First-principles data

Formula; Space group; System; Theory; Remark; Result; lab value
B1 BaO; -; Si_{O} defect, 1 in 27; hybrid DFT (HSE06); doubtful; "calculated largest energy gap near the Fermi level 1.094 eV; calculated E_LUMO − E_HOMO 1.094 eV"; undoped BaO (rocksalt, Fm-3m): band gap = 4.0 eV
VOF3; P21/c; -; r²SCAN+D3(BJ); -; "unit-cell edge length a 5.530 Å; b-axis length 5.062 Å; c 9.292 Å; crystal density 3.165 g/cc; mean nearest-neighbour distance 1.703 Å; β (conventional cell) 90.97 degrees"; "a = 5.569, b = 5.007, c = 9.341 Å (single crystal, single-crystal X-ray diffraction, on the paper's own axes); VOF3 (phase not stated): density = 2.459 g/cm³ (293 K, pycnometry)"
ordered BaSb0.25As0.75; P1; -; DFT (r2SCAN); -; average As nearest-neighbor distance 2.569 Å; -
Ti8C4N3O; R-3m; neutral v_{Ti} defect (next to 3 C and 3 N), 32-atom cell, from the pure elements; DFT-PBEsol; -; formation energy 6.4 eV; -
(1 1 0)-oriented Sc5SiS4 surface; I4/m; 5.8 Å film; HSE12s; doubtful: it includes the strain energy of another functional's geometry; E_surf 0.9 J/m²; -
Hf5TaAg2; P-4m2; -; DFT (r2SCAN); -; "N(E) within ~0.4 eV of EF 0.862 states/eV per atom; E_mix (ref. Ta3Ag and Hf3Ag, both Pm-3n) -4.288 meV per atom"; -
Ba2VPO7; Cm; neutral Va_{O} defect (site 2 of 5), 33-atom cell; GW (G0W0@r²SCAN); -; "calculated largest energy gap near the Fermi level 5.502 eV; calculated E_LUMO − E_HOMO 5.502 eV"; -
K2CuSb; Cmcm; Sn_{Sb} defect, 1 in 8; DFT (r2SCAN); -; "unit-cell edge length a 10.60 Å; b-axis length 7.892 Å; c 6.270 Å; average bond length at the dopant site (2 nearest neighbors) 2.511 Å; change in cell volume per atom 0.795 %"; -
WAlO4; Pmmm; -; LAK; doubtful: it includes the strain energy of another functional's geometry; ΔEf -2.5 eV per atom; -
Y2Pt3AuGa4; P-4m2; -; DFT (r2SCAN); -; "unit-cell edge length a 4.216 Å; c 10.51 Å"; -
Mg4Ag3Ga; P4/mmm; Cd substituting for Ag (site 2 of 2), 1 in 12; DFT (r2SCAN); doubtful: the k-mesh, or the interpolation on it, may be too coarse; "unit-cell edge length a 3.230 Å; c 14.09 Å"; -
MnIrCoAl; F-43m; -; DFT (r2SCAN); -; cell volume per atom 13 Å³ per atom; -
LaHCl2; P63/mmc; neutral Li_{i} defect, 32-atom cell, from the pure elements; optB88-vdW; -; formation energy 0.1 eV; -
ordered In0.5Ga0.5BAs2; P1; -; r²SCAN+rVV10; -; calculated minimum direct band gap 0.395 eV; -
(0001)-oriented Ir2Rh surface; P-3m1; 6.6 Å film; DFT (r2SCAN); -; E_surf 2.5 J/m²; -
(1 0 0)-oriented LiFeO3 surface; Pnna; 4.8 Å film; DFT-PBEsol; not the ground state; "N(E) within ~0.2 eV of EF 0.531 states/eV per atom; spin polarization P close to the Fermi level -14.14 %"; -
VW4O12; I4/mmm; -; hybrid DFT (HSE06); -; maximum spin magnetic moment on a single atom 2.042 μ_B; -
Mg8Rh2Au; C2/m; (001) surface, 12.4 Å film; hybrid DFT (HSE06); -; calculated E_gap 0.0 eV; -
(1 0 0)-oriented FrRb4H5 surface; Immm; 4.2 Å film; DFT-PBEsol; -; calculated E_gap 2.2 eV; -
WIr2Ga; P4/mmm; -; hybrid DFT (HSE06); -; "N(E) within ~0.2 eV of EF 0.239 states/eV per atom; mean Fermi velocity ⟨vF⟩ 8.799 10⁵ m/s"; -
(11-20)-oriented ordered Cd0.8Zn0.2S surface; R3m; 6.1 Å film; DFT (r2SCAN); -; VBM depth below vacuum 6.1 eV; -
ordered Sr0.5Ca1.5Au3Ag; F222; -; DFT (r2SCAN); -; cell volume per atom 24 Å³ per atom; -
Be2PN3; Cmc21; Se substituting for N (next to 3 Be and 1 P), 1 in 18; PET-OMat-S (machine-learned potential); -; substitutional energy 5.2 eV; -
CuAg4Au3Al; Cm; -; DFT-PBEsol; -; "N(E) within ~0.4 eV of EF 0.291 states/eV per atom; E_mix (ref. Ag4Au4Al and Cu4Ag4Al, both Cm) -17.69 meV per atom"; -